DFT results

DFT (r2SCAN) predicts that Ca2(CO3)F2 (space group Pbcn) has a V/N of 11.7 Å³ per atom. Measurements on it find a volume of 11.82 Å³/atom (diffraction).
r2SCAN + SOC gives hexagonal In1 Mo3 Te3 (space group #176) (remark: The undoped crystal's own electrons and holes change the coefficient by 10 μV/K or more up to 10²⁰ per cm³ at 300 K, up to 10²⁰ at 600 K and up to 10²⁰ at 900 K, and the second set's often at heavier doping and lower temperature too. Those values, of which some even have their sign reversed, hang on the overlap, and on giving electrons and holes the same relaxation time. r2SCAN can close a real gap) an undoped conductivity σ along lattice vector a divided by scattering time τ at 300 K of 1.2 ×10¹⁸ per Ω m s, an undoped conductivity σ along lattice vector a divided by scattering time τ at 600 K of 1.2 ×10¹⁸ per Ω m s, an undoped conductivity σ along lattice vector a divided by scattering time τ at 900 K of 1.2 ×10¹⁸ per Ω m s, an intrinsic σ/τ along c at 300 K of 140 ×10¹⁸ per Ω m s, an intrinsic σ/τ along c at 600 K of 150 ×10¹⁸ per Ω m s and an intrinsic σ/τ along c at 900 K of 150 ×10¹⁸ per Ω m s.